Computed values

beta-La by r2SCAN -> shear modulus of elasticity 11 GPa, tensile modulus 28 GPa [experiment: La (dhcp, P63/mmc): shear modulus = 14.9 GPa; La (hexagonal, P63/mmc): Young's modulus = 38.4 GPa (298 K)]
Tb2CoOs3 (R-3m) by r2SCAN (remark: 4f moments left out) -> maximum local moment m_max 1.50 Bohr magnetons, spontaneous magnetization 0.13 T, absolute value of the spin polarization at E_F 28 %, energetic preference for ferromagnetism over the lowest-lying alternative ordering 16 meV per magnetic atom
corundum-type Mg4Ta2O9 by HSE06 -> HSE06 BTE lattice thermal conductivity κ_L in the best-conducting direction at 300 K 7.84 W/(m K)
Fe2Pd5(31-2) (C2/c, No. 15) by r2SCAN -> vacuum work function 4.69 eV
CaCo2O4 (Pnma, No. 62) by r²SCAN+U -> formation energy from the elements -1.84 eV atom⁻¹
CaHgCd2Se4(110) (I-42m, No. 121) by r²SCAN+rVV10 -> E_surf 0.45 J m⁻²
BaLaCuTe3(100) (Pnma, No. 62) by r2SCAN -> E_surf 0.44 J m⁻²
ZrMnFe (Amm2, No. 38) by r2SCAN -> volume 15.6 Å3/atom
Ba2Si3O8 (P21/c, No. 14) by r²SCAN+rVV10 -> magnetization M 0.00 μB/atom
Sr2NI (R-3m, No. 166) by HSE06 -> calculated band gap E_g 2.84 eV
SrYPd (P21/c, No. 14) by r2SCAN -> width of the hyperbolic energy window 0.00 eV, chroma C* 10, lightness index L* 79, color coordinate a* 2, b* 10, lowest plasma energy ħω_p over all polarisations 1.85 eV
Hg2GeSe4 (I-4, No. 82) by strained cells' levels (r²SCAN, without spin-orbit coupling) -> electron deformation potential 2.9 eV
LaPdIn5(112) (P4/mmm, No. 123) by r²SCAN+rVV10 -> E_surf 0.92 J m⁻²
huntite-type GdGa3(BO3)4 by r2SCAN (remark: without LO-TO splitting) -> maximum zone-center phonon frequency (no LO-TO splitting) 1328 cm⁻¹ [experiment: highest zone-centre phonon = 1343 cm⁻¹ (powder, IR absorption in KBr)]
ordered HgSn0.5Si0.5As2 (I-4, No. 82) by G0W0 from HSE06 with spin-orbit coupling -> E_inv (G0W0, negative for inverted bands) -0.17 eV, G0W0 class margin 0.12 eV
MnZrO3 (R3c, No. 161), temperature: 300, mass of: Zr, mass: 47.9 by Boltzmann equation in r²SCAN+U, with Zr's mass set to 47.9 (remark: without scattering by spins) -> average lattice thermal conductivity at 300 K (BTE, r2SCAN+U) with the atomic mass of one element changed 7.02 W/(m K), lattice thermal conductivity along the most conductive direction at 300 K from the Boltzmann transport equation (r2SCAN+U, atomic mass of one element changed) 7.51 W/(m K), minimum over directions of the lattice thermal conductivity κ_l at 300 K from r2SCAN+U Boltzmann transport with mass substitution on one element 6.77 W/(m K), κ_L,max/κ_L,min at 300 K with the mass of one element modified (r²SCAN+U, BTE) 1.11, directionally averaged lattice thermal conductivity of the isotopically pure crystal at 300 K from the Boltzmann transport equation using r²SCAN+U, with an altered atomic mass for one element 7.03 W/(m K), a-axis phonon thermal conductivity κ_ph at T = 300 K (Boltzmann transport, r2SCAN with Hubbard U, one element's mass artificially changed) 6.77 W/(m K)